Computed values

ordered SrZnGe0.5Sn0.5 in P-6m2, #187; PBEsol; volume per atom: 25.5 Å3/atom
TiCoSi in P4/nmm, #129, at 15 gigapascals; HSE06; volume per atom: 12.1 Å3/atom
C40 chromium disilicide in P6222, #180, under uniaxial strain of +4.5% in the [11-20] direction; HSE06; min. optical phonon freq. at Γ (imag. as negative): 208.4 1/cm
SnO2 in C2/m; DD-RSH-CAM; computed band gap E_g: 4.56 eV [observed: SnO2 (rutile, P42/mnm): band gap 3.7 eV (0 K)]
Ti3Mo in Immm, #71; PBEsol (remark: without LO-TO splitting); maximum zone-center phonon frequency (no LO-TO splitting): 242 1/cm
MgZn2SSe2 in I-4m2, +2% biaxial strain in the (100) plane; r2SCAN; unit-cell parameter c: 17.40 Å; calculated density: 4.104 g/cm³; average nearest-neighbor distance: 2.443 Å; smallest first-neighbour distance of selenium: 2.463 Å; maximum first-shell bond length around selenium: 2.572 Å; ε_⊥ (normal to the (100) plane): -1.431 %
Ba2SiF8 in C2/m, #12; r2SCAN; total (electronic + ionic) dielectric constant: 6.5
SmAg2In in I4/mmm; LDA+U; mean density of states in a window of roughly ±0.4 eV centred on E_F: 1.070 states/eV per atom; maximum site-projected spin moment: 5.267 μ_B
ordered HfSn0.5Ge0.5O4 in Cmmm, #65; LDA (remark: doubtful: it includes the strain energy of another functional's geometry); formation enthalpy: -2.93 eV per atom
ZrAgCd2 in P4/mmm; PBEsol; min. optical phonon freq. at Γ (imag. as negative): 83.81 1/cm; ab-plane electron-phonon resistivity at 300 K: 27.63 μΩ cm; phonon-limited resistivity along the c axis at 300 K: 47.91 μΩ cm; electron-phonon coupling parameter: 0.554; conduction-electron mean free path at 300 K: 3.351 nm
Pb2HfGeN4 in Cm, #8; HSE06; volume per atom: 16.3 Å3/atom
Cu2GeSe2Te in Imm2, #44; PBEsol; min. optical phonon freq. at Γ (imag. as negative): 51.28 1/cm; average κ_L at 300 K: 6.344 W/m·K; average κ_L at 300 K (isotopically pure): 6.452 W/m·K
AgSn3 in P4/mmm, #123; r2SCAN; min. optical phonon freq. at Γ (imag. as negative): -41.77 1/cm
Sn2PbSi5 in Cm, #8; r2SCAN; min. optical phonon freq. at Γ (imag. as negative): 49.21 1/cm
D022 NbPd3; PET-OMat-S (machine-learned potential); volume per atom: 15.7 Å3/atom [observed: volume 15.01 Å³/atom (diffraction)]
Hg2PCl2 in C2/m, #12; DD-RSH-CAM+SOC; computed minimum direct band gap: 3.531 eV
YNi2Zn3 in P6/mmm, #191; r2SCAN; ρλ product along [001]: 6.561 10⁻¹⁶ Ω m²
PbSn in R-3m, #166, uniaxial [1-100] strain of -3%, laterally clamped; r2SCAN; mean density of states in a window of roughly ±0.2 eV centred on E_F: 0.152 states/eV per atom; strain energy: 6.341 meV/atom; uniaxial tensile stress (negative in compression): -1.801 GPa
silicon carbide in Imm2, #44, at 15 gigapascals; HSE06; computed band gap E_g: 1.14 eV [observed: SiC (4H, P63mc) at ambient pressure: band gap 3.26 eV (300 K)]
AlGe2Sb in I-42d, #122; HSE06; computed minimum direct band gap: 0.933 eV
HfTi2Fe in Immm; LDA; computed band gap E_g: 0.00 eV
ordered W0.75Mo0.25 in Pm-3n, #223; PBEsol; electron-phonon resistivity at 300 K: 14.5 μΩ cm
Ge2N2O in Cmc21, -2% uniaxial strain along [010]; BLYP; volume per atom: 14.6 Å3/atom [observed: unstrained Ge2N2O (Cmc21): volume 13.68 Å³/atom (diffraction)]
Cd2Hg4STe5 in P3m1, #156, uniaxial [1-100] strain of +1.5%, laterally clamped; PBEsol (remark: without LO-TO splitting); maximum zone-center phonon frequency (no LO-TO splitting): 257 1/cm